- rhombohedral Co3WZr2 [R-3m]: r²SCAN Neel temperature 334 K, Curie Weiss temperature 194 K
- hexagonal VNbAu2S4 [P-6m2]: r²SCAN field gradient Vzz (Au) -40.4 ×10²¹ V/m², field gradient's asymmetry (Au) 0.01, quadrupole coupling size (Au) 535 MHz, highest NQR line (Au) 267 MHz
- cubic Cr4GaAuS8 [F-43m], 197Au Mössbauer resonance: r²SCAN quadrupole splitting (Au) 0.09 mm/s, field gradient Vzz (Au) 0.85 ×10²¹ V/m², field gradient's asymmetry (Au) 0.00
- tetragonal Sc5Si3 [I4/mcm]: r²SCAN Curie temperature 83 K
- beta-VO5S, at T = 600 K: r2SCAN+U frequency below which heat is carried (50%) 88 cm-1, frequency below which heat is carried (90%) 927 cm-1
- tetragonal Cd2CeLaAs2O2 [P4mm]: r²SCAN calculated least direct gap 0.59 eV
- monoclinic HgAg2HF6 [Pc]: r²SCAN other spins edge below the valence band top 0.23 eV, other spins edge above the conduction band bottom 1.07 eV
- hexagonal ZnAuTi [P-6m2]: r²SCAN quadrupole coupling size (Au) 274 MHz, highest NQR line (Au) 137 MHz
- tetragonal Ga4AuPt3Sr2 [P-4m2]: r²SCAN field gradient Vzz (Au) 19.9 ×10²¹ V/m², field gradient's asymmetry (Au) 0.00
- orthorhombic AuCsTe [Pmma]: r2SCAN+rVV10 field gradient Vzz (Au) -44.7 ×10²¹ V/m², field gradient's asymmetry (Au) 0.31
- rhombohedral TiSc2CaO6 [R3], Mn dopant on a Sc site, Wyck. 3a, frac. coords. 0 0 0.22, most defect-favoring growth limit: r2SCAN with HSE06 band edges (remark: further charges may be stable) formation energy with Fermi level at valence band top (charge 0) 0.40 eV
- non-crystalline Al25Si12.5O62.5, Cr dopant on a Si site, site average: HSE (remark: this method failed its lab check; a learned potential made the glass; HSE06 spreads holes too much in silica; the carrier often lies away from the defect) transition level above valence band (+2/+1) 0.14 eV
- monoclinic MnS2 [C2/m]: r2SCAN + SOC magnetic anisotropy constant 0.096 MJ/m³, magnetic anisotropy energy 0.033 meV per magnetic atom
- orthorhombic Zn7P10 [Fdd2], conduction-band electrons: HSE06 + SOC highest power factor over relaxation time (600 K) 20 ×10¹⁰ W/(m K² s), highest power factor over relaxation time (900 K) 30 ×10¹⁰ W/(m K² s)
- ScAl3C3 [P63/mmc], holes: HSE06 + SOC Seebeck coefficient at 600 K (doping 1e+21 per cm³) 56 μV/K
- La5Au2Sn [I4/mcm], 197Au Mössbauer spectrum: r²SCAN quadrupole splitting (Au) 0.96 mm/s, field gradient Vzz (Au) 8.52 ×10²¹ V/m², field gradient's asymmetry (Au) 0.64
- monoclinic AuAgPd3 [C2/m]: r²SCAN field gradient Vzz (Au) -2.76 ×10²¹ V/m², field gradient's asymmetry (Au) 0.50, quadrupole coupling size (Au) 36.4 MHz, highest NQR line (Au) 19.0 MHz
- GaAlO3 [R32]: r²SCAN largest Pockels coefficient 0.17 pm/V, largest n3r 1.11 pm/V, largest n3r over the permittivity along the field 0.10 pm/V
- rhombohedral TiBaO3 [R3m], interstitial Cu atom, under the most favorable growth conditions for the defect: r2SCAN with HSE06 band edges (remark: further charges may be stable) formation energy with Fermi level at valence band top (charge +3) -2.65 eV, formation energy with Fermi level at valence band top (charge +2) -1.19 eV, formation energy with Fermi level at valence band top (charge +1) 1.44 eV
- alpha-Ca3N2, at T = 600 K: r²SCAN frequency below which heat is carried (50%) 56 cm-1
- Ba8MgAu4 [C2/m]: r²SCAN plasma frequency 1.63 eV, rms Fermi velocity 2.33 ×10⁵ m/s, resistivity times mean free path 46.9 ×10⁻¹⁶ Ω m², lowest plasma frequency 1.42 eV, highest plasma frequency 1.76 eV, resistivity times mean free path along best axis 41.2 ×10⁻¹⁶ Ω m²
- tetragonal Os2CaP2 [I4/mmm]: r²SCAN quadrupole coupling size (Os) 254 MHz, highest NQR line (Os) 127 MHz
- cubic AgNi4Mg [F-43m]: r²SCAN Curie temperature 195 K
- monoclinic IrAgS2 [P21/m], 193Ir Mössbauer resonance: r²SCAN quadrupole splitting (Ir) 2.13 mm/s, field gradient Vzz (Ir) 13.8 ×10²¹ V/m², field gradient's asymmetry (Ir) 0.01
- BaRuV2O8 [C2/m]: r²SCAN energy of formation -2.40 eV/atom
- ZrHfO4 [Cmmm], Fe dopant on a Hf site, under the most favorable growth conditions for the defect: r2SCAN with HSE06 band edges formation energy with Fermi level at valence band top (charge +2) 0.53 eV, formation energy with Fermi level at valence band top (charge +1) 0.40 eV, formation energy with Fermi level at valence band top (charge 0) 1.59 eV, formation energy with Fermi level at valence band top (charge -1) 2.93 eV, formation energy with Fermi level at valence band top (charge -2) 6.43 eV, formation energy with Fermi level at valence band top (charge -3) 11.61 eV
- tetragonal AlMn5V4 [P4/mmm]: r²SCAN energy above hull 26 meV/atom
- monoclinic VYO3 [P21/c]: r2SCAN+U bulk over shear modulus 2.10, longitudinal sound speed 7.66 km/s, transverse sound speed 4.13 km/s, mean sound speed 4.61 km/s, Debye temperature 613 K, minimum lattice thermal conductivity 1.8 W/(m K)
- perovskite PrScO3 (101) grown on orthorhombic ZnSb (100): r2SCAN+rVV10 with HSE06 band edges (remark: 4f levels left out) valence offset (film less substrate) -2.42 eV, conduction offset (film less substrate) 3.07 eV
- tetragonal WOsLiO6 [P42nm]: r²SCAN field gradient Vzz (Os) 6.11 ×10²¹ V/m², field gradient's asymmetry (Os) 0.22
- K [Im-3m]: LAK bulk modulus 4 GPa; vs measured: bulk modulus 3.2 GPa (experimental value quoted from Kittel's table)
- tetragonal Au2HfMg [P4/mmm]: r²SCAN quadrupole coupling size (Hf) 453 MHz, highest NQR line (Hf) 97.0 MHz, field gradient Vzz (Au) -3.74 ×10²¹ V/m², field gradient's asymmetry (Au) 0.00, quadrupole coupling size (Au) 49.5 MHz, highest NQR line (Au) 24.8 MHz